Computed values

Calculations on delafossite CuLaO2 with r²SCAN yield a ΔHf of -2.50 eV/atom.

Calculations on tolbachite (Cl2Cu) (C2/m, no. 12) with r2SCAN+rVV10 yield a ΔHf of -0.80 eV/atom. Experiment gives it a formation enthalpy of -220 kJ/mol (298 K).

Calculations on β-Na2S2 (P63/mmc, no. 194) with PBE yield a ΔHf of -0.84 eV/atom. Experimentally, it has a formation enthalpy of -398 kJ/mol (powder, 298.15 K, experimental value quoted from the National Bureau of Standards tables).

Calculations on the barium mercury sulfide BaHgS2 (Pmc21, no. 26) with vdW-DF-cx yield a ΔHf of -1.26 eV/atom.

With r²SCAN, we obtain for rocksalt FRb a ΔHf of -2.86 eV/atom. In experiments on it, the formation enthalpy is -558 kJ/mol (298 K, thermochemical tables).

With rVV10, we obtain for BFeO4Pb (Pnma, no. 62) a ΔHf of -1.80 eV/atom.

Calculations on AlB2-type B2Lu with rVV10 yield a ΔHf of -0.63 eV/atom.

With B3LYP, we obtain for CaTiSiO5 (C2/c) a ΔHf of -3.33 eV/atom. Measurements on CaTiSiO5 (sphene) find a formation enthalpy of -2603 kJ/mol, or -3.3718 eV/atom (298.15 K).

Calculations on the chromium nitride Cr2N (P-31m, no. 162) with PBEsol yield a ΔHf of -0.54 eV/atom. Experimentally, it has a formation enthalpy of -0.364 eV/atom (298 K).

With r²SCAN, we obtain for LaAgSb2 (P4/nmm) a ΔHf of -0.85 eV/atom.

With r²SCAN, we obtain for perovskite F3KMg (Pm-3m, no. 221) a ΔHf of -3.58 eV/atom.

Calculations on Ta2NiS5 (Cmcm) with B3LYP (remark: it relaxed far from the starting structure) yield a ΔHf of -1.08 eV/atom.

Calculations on EuZn2P2 (P-3m1) with r2SCANh yield a ΔHf of -0.88 eV/atom.

Calculations on scheelite-type MoO4Pb with vdW-DF-cx yield a ΔHf of -1.88 eV/atom. In the lab, it shows a formation enthalpy of -1053 kJ/mol (298 K, Kubaschewski's thermochemical tables).

Calculations on KS8Sb5 (Pc, no. 7) with r2SCAN, corrected for spin-orbit coupling yield a ΔHf of -0.47 eV/atom.

Calculations on the cesium samarium cadmium selenide CsSmCdSe3 (Cmcm, no. 63) with MS2 yield a ΔHf of -1.44 eV/atom.

With r²SCAN, we obtain for ilmenite BiNaO3 (R-3, no. 148) a ΔHf of -1.28 eV/atom.

With revPBE, we obtain for vysotskite (PdS) (P42/m, no. 84) a ΔHf of -0.31 eV/atom. Experiment gives PdS (P42/m) a formation enthalpy of -75 kJ/mol.

With PBE0, we obtain for the lanthanum copper manganese sulfide La4Cu6MnS10 (P-1, no. 2) a ΔHf of -1.46 eV/atom.

Calculations on marcasite-type RuAs2 (Pnnm) with optB86b-vdW yield a ΔHf of -0.38 eV/atom.

Calculations on Cs2Sb (Pnma) with optB86b-vdW yield a ΔHf of -0.52 eV/atom.

With r2SCAN+D3, we obtain for H4Mg10O18Si3 (Pnn2, no. 34) a ΔHf of -2.75 eV/atom. Experimentally, H4Mg10O18Si3 (superhydrous B, Pnnm) has a formation enthalpy of -9328 kJ/mol (298 K, drop-solution calorimetry).

With PBEsol, we obtain for the sodium aluminum fluoride Na5Al3F14 (P4/mnc, no. 128) a ΔHf of -3.24 eV/atom. As measured, it has a formation enthalpy of -7580 kJ/mol (298 K, thermochemical tables).

With revTPSS, we obtain for the thallium mercury chloride TlHgCl3 (Pnma, no. 62) a ΔHf of -0.78 eV/atom.